First-principles data

intermetallic AuCu3 (Pmmm, #47) by DFT (PBEsol) -> volume 12.8 Å³ per atom; vs experiment: AuCu3 (Pm-3m): volume 13.08 Å³/atom (diffraction)
intermetallic Sc3Co2Pd (P4/mmm, #123) by DFT (PBEsol) -> volume 15.5 Å³ per atom
Ge1 O3 Sn1 (R-3, #148) by r²SCAN+rVV10 -> volume 14.6 Å³ per atom
intermetallic Pt5AgZn6 (Cmmm, #65) by PET-OMAD-S (machine-learned potential) -> volume 14.1 Å³ per atom
Ti2TaMo3 (P4mm) by EAM (force field) -> volume 16.5 Å³ per atom
Ge1 Rh1 Te1 (Pbca, #61) by r²SCAN+D3(BJ) -> volume 19.5 Å³ per atom
AlInGa3P5 (Cm) by GFN1-xTB (tight binding) -> volume 22.8 Å³ per atom
Zr12AlGaO2 (zirconium aluminum gallium oxide) (R-3, #148) by BEEF-vdW -> volume 19.9 Å³ per atom
Fe3N2 (iron nitride) (Pnma, #62) by SevenNet-l3i5 (machine-learned potential) -> volume 8.9 Å³ per atom
intermetallic DyCuAl (P-62m, #189) by DFT (PBEsol) -> volume 18.5 Å³ per atom
FeCoNi (Pnma) by DFT (PBEsol) -> volume 10.6 Å³ per atom
Ga1 Ir2 Ni1 Si2 Ti3 (Amm2, #38) by DFT-LDA -> volume 13.6 Å³ per atom